{"formula": "(110) zinc-blende SiGe surface", "case": "7.9 Å film, hydrogen-capped", "xc": "DFT-PBE", "computed E_g (direct) [eV]": 1.395}
{"formula": "ZnSiN2", "sg": "R3m", "xc": "DFT-PBE", "computed E_g (direct) [eV]": 0.715}
{"formula": "BiSbSe2I2", "sg": "Pmc21", "case": "atomically thin sheet, 1 layer", "xc": "HSE06@PBE", "computed E_g (direct) [eV]": 2.215}
{"formula": "Hg2SSe", "sg": "P3m1", "case": "(11-20) surface, 8.5 Å film", "xc": "HSEsol", "computed E_g (direct) [eV]": 1.617}
{"formula": "SiSn", "sg": "Pmma", "case": "(001) surface, 6.1 Å film, hydrogen-capped", "xc": "DFT-HSE06", "computed E_g (direct) [eV]": 1.777}
{"formula": "(110) Ta2O5 surface", "sg": "Cmmm", "case": "7.4 Å film", "xc": "optB88-vdW", "computed E_g (direct) [eV]": 3.211, "experiment": "bulk Ta2O5 (Amm2): band gap = 4.0 eV (powder, diffuse reflectance)"}
{"formula": "SnPbO2", "sg": "Imma", "xc": "PBE0@PBE", "computed E_g (direct) [eV]": 3.185}
{"formula": "(110) B1 AlN surface", "case": "7.2 Å film", "xc": "DFT-PBEsol", "computed E_g (direct) [eV]": 0.748, "experiment": "AlN (F-43m): smallest direct gap = 5.93 eV (film, spectroscopic ellipsometry)"}
{"formula": "Cd3SSeTe", "sg": "Imm2", "case": "(010) surface, 8.9 Å film", "xc": "PW91", "computed E_g (direct) [eV]": 1.173}
{"formula": "(11-20) SnLi2N2 surface", "sg": "P-3m1", "case": "8.1 Å film", "xc": "DFT-PBEsol", "computed E_g (direct) [eV]": 0.712}
{"formula": "(110) PtTiSi surface", "sg": "F-43m", "case": "10.4 Å film", "xc": "HSEsol", "computed E_g (direct) [eV]": 0.539}
{"formula": "SnO", "sg": "Pmn21", "case": "atomically thin sheet, 2 layers", "xc": "PBEsol+D3", "computed E_g (direct) [eV]": 2.298, "experiment": "bulk SnO (P4/nmm): smallest direct gap = 2.27 eV"}
{"formula": "SnZrS4", "sg": "P2/m", "case": "atomically thin sheet, 5 layers", "xc": "B3LYP", "computed E_g (direct) [eV]": 1.970}
{"formula": "(010) Zn2CdSe3 surface", "sg": "Imm2", "case": "18.7 Å film", "xc": "PBE0@PBE", "computed E_g (direct) [eV]": 2.693}
{"formula": "2H-PbI2", "case": "atomically thin sheet, 1 layer", "xc": "rVV10", "computed E_g (direct) [eV]": 2.796, "experiment": "bulk PbI2 (hexagonal, P-3m1): band gap = 2.32 eV (298 K)"}
{"formula": "RbO3Cl", "sg": "R3m", "xc": "DFT-PBEsol", "remark": "doubtful: it relaxed to a cell whose proportions differ from the given one's by over 8%", "computed E_g (direct) [eV]": 4.626}